First-principles data

With GGA-PBEsol, we obtain for K (Im-3m) a lattice parameter along the a axis of 5.213 Å. In experiments on K (Im-3m), a = 5.321 Å (cI2, 298 K).
Calculations on K2Te (Fm-3m) with optB86b-vdW yield a lattice parameter along the a axis of 8.112 Å. Measurements on it find a = 8.168 Å (antifluorite).
With r²SCAN+D4, we obtain for CrCl3 (C2/m) a lattice parameter along the a axis of 5.977 Å, a cell parameter along the b axis of 10.347 Å, a length of lattice vector c of 6.134 Å and a β of 108.37 degrees. In experiments on it, a = 5.959, b = 10.321, c = 6.114 Å (monoclinic layered, 298 K, single crystal diffraction, on the paper's own axes).
With GGA-PBEsol, we obtain for ErBiW2O9 (Pnma) a lattice parameter along the a axis of 31.941 Å and a cell parameter along the b axis of 5.624 Å. In experiments on it, a = 32.112, b = 5.64, c = 3.958 Å (293 K, diffraction, on the paper's own axes).
Calculations on Sr2CdGe2OS6 (P-421m) with GGA-PBEsol yield a lattice parameter along the a axis of 9.590 Å and a length of lattice vector c of 6.150 Å. Experiment gives it a = 9.608 Å (tetragonal).
With BEEF-vdW, we obtain for NbIr intermetallic (P4/mmm, No. 123) a lattice parameter along the a axis of 2.879 Å and a length of lattice vector c of 3.899 Å. As measured, it has a = 2.85, c = 3.861 Å (diffraction).
With OFR2, we obtain for cubic Laves phase HfCo₂ a lattice parameter along the a axis of 6.818 Å. As measured, it has a = 6.898 Å (diffraction).
With vdW-DF-cx, we obtain for zinc-blende InP (F-43m, No. 216) a lattice parameter along the a axis of 5.894 Å. Experiment gives InP (F-43m) a = 5.87 Å (cubic, single crystal).
With HSE, we obtain for γ-CuTi-type ZrAg a lattice parameter along the a axis of 3.485 Å and a length of lattice vector c of 6.618 Å. Experiment gives ZrAg (P4/nmm) a = 3.468, c = 6.603 Å (diffraction).
With optB88-vdW, we obtain for rock-salt NaBr (Fm-3m) a lattice parameter along the a axis of 5.945 Å. Measurements on it find a = 5.95 Å (rock salt, X-ray diffraction).
Calculations on α-Mg3Bi2 (P-3m1) with rVV10 yield a lattice parameter along the a axis of 4.728 Å and a length of lattice vector c of 7.497 Å. In experiments on it, a = 4.675, c = 7.416 Å (α (low-temperature), La2O3 type).
Calculations on thorium silicide (ThSi) (Pnma, No. 62) with HSE yield a lattice parameter along the a axis of 7.861 Å, a cell parameter along the b axis of 4.152 Å and a length of lattice vector c of 5.920 Å. Experimentally, ThSi (Pnma) has a = 7.88, b = 4.15, c = 5.89 Å (diffraction, on the paper's own axes).
Calculations on GdFe3(BO3)4 (R32) with vdW-DF-cx yield a lattice parameter along the a axis of 9.592 Å and a length of lattice vector c of 7.549 Å. Experiment gives GdFe3(BO3)4 (R32) a = 9.52, c = 7.544 Å (trigonal huntite type, single crystal, 293 K, hexagonal setting, single-crystal X-ray diffraction).
With rVV10, we obtain for monoclinic Ag₃VO₄ a lattice parameter along the a axis of 10.254 Å, a cell parameter along the b axis of 5.030 Å, a length of lattice vector c of 10.308 Å and a β of 115.89 degrees. As measured, it has a = 10.176, b = 4.978, c = 10.214 Å (single crystal, 100 K, single-crystal X-ray diffraction, on the paper's own axes).
Calculations on YCu2 (Imma) with BEEF-vdW yield a lattice parameter along the a axis of 4.344 Å, a cell parameter along the b axis of 6.880 Å and a length of lattice vector c of 7.413 Å. When it is measured, a = 4.308, b = 6.891, c = 7.303 Å (diffraction, on the paper's own axes).
Calculations on α-SrTa₂O₆ with BLYP yield a lattice parameter along the a axis of 11.291 Å, a cell parameter along the b axis of 7.756 Å and a length of lattice vector c of 5.725 Å. Measurements on it find a = 11.013, b = 7.632, c = 5.621 Å (diffraction, on the paper's own axes).
Calculations on B₄C (Cm, No. 8) with r²SCAN yield a lattice parameter along the a axis of 8.753 Å, a cell parameter along the b axis of 5.594 Å, a length of lattice vector c of 5.045 Å and a β of 118.80 degrees.
With PBE+D3, we obtain for calcium boride (CaB₆) (Pm-3m, No. 221) a lattice parameter along the a axis of 4.115 Å. Measurements on it find a = 4.15 Å (CaB6 type (D21)).
With r²SCAN+D3, we obtain for Nb5Si3 (I4/mcm) a lattice parameter along the a axis of 6.554 Å and a length of lattice vector c of 11.817 Å. Experimentally, it has a = 10.02, c = 5.069 Å (β, W5Si3 type (D8m)).
Calculations on orthorhombic perovskite SmFeO₃ with BEEF-vdW yield a lattice parameter along the a axis of 5.717 Å, a cell parameter along the b axis of 7.768 Å and a length of lattice vector c of 5.423 Å. As measured, SmFeO3 (Pnma) has a = 5.599 Å (301 K, synchrotron powder XRD, on the paper's own axes).
Calculations on AuCu3-type YPd₃ with revPBE yield a lattice parameter along the a axis of 4.158 Å. In experiments on YPd3 (Pm-3m), a = 4.074 Å (AuCu3 I type (L1_2)).
Calculations on L21 Pd₂ZrSn with HSEsol yield a lattice parameter along the a axis of 6.524 Å. Experiment gives it a = 6.561 Å (cubic MnCu2Al-type full Heusler, 300 K, powder XRD).
With GGA-PBEsol, we obtain for Li₃Al₂ intermetallic (R-3m, No. 166) a lattice parameter along the a axis of 4.435 Å and a length of lattice vector c of 13.978 Å. As measured, it has a = 4.508, c = 14.259 Å.
With vdW-DF-cx, we obtain for potassium niobium sulfide (K₄Nb₂S₁₁) (Pca2₁, No. 29) a lattice parameter along the a axis of 13.105 Å, a cell parameter along the b axis of 7.429 Å and a length of lattice vector c of 17.814 Å. As measured, it has a = 13.107, b = 7.471, c = 17.966 Å (293 K, diffraction, on the paper's own axes).